SnV2S6, sheet, on the lattice of SnPt2S6 by PBEsol => net magnetization 0.10 μB per atom
NaCoTaO$_{4}$ (space group P4$_{3}$22, #95) by r2SCAN => net magnetization 0.00 μB per atom
Mn3Co3Pt2 (space group P4mm), +2% biaxial strain in the (001) plane, other dimensions held by PBEsol (remark: not the ground state) => net magnetization 2.11 μB per atom
RuRhAl (space group Pmmm, #47) by WC => net magnetization 0.14 μB per atom
CeRhIn$_{5}$ (space group P4/mmm, #123), -2.4% biaxial strain in the (001) plane by PBE => net magnetization 0.12 μB per atom
MnSnTa$_{2}$O$_{8}$ (space group C2/m, #12), +2.4% biaxial strain in the (100) plane by PBEsol => net magnetization 0.42 μB per atom
SmHfSi (space group I4/mmm, #139) by r2SCAN => net magnetization 2.25 μB per atom
BeCaPb₂Ti (space group P4/nmm) by r2SCAN+rVV10 => net magnetization 0.36 μB per atom
L12 Pd3Fe (space group Pm-3m) by optB88-vdW => net magnetization 1.07 μB per atom [experiment: saturation moment per atom = 1.1 μB (magnetic induction)]
CuRh2O4 (space group Fd-3m), +1.5% uniaxial strain along [110] by AM05 => net magnetization 0.08 μB per atom
Fe$_{5}$CoPtMn (space group P4/mmm, #123) by PBEsol (remark: doubtful) => net magnetization 1.21 μB per atom
MnFe2Ni9 (space group P-3m1), +1.5% biaxial strain in the (0001) plane by PBE => net magnetization 1.22 μB per atom
MnSnO$_{4}$ (space group Cmmm, #65) by r2SCAN => net magnetization 0.50 μB per atom
SbVSe4, sheet by HSE06 (remark: not the ground state) => net magnetization 0.24 μB per atom
Mn4Sn2O9F2 (space group C2/m) by r2SCAN => net magnetization 0.71 μB per atom
Mn (space group Fmmm, #69), at 15 GPa by PBEsol => net magnetization 0.00 μB per atom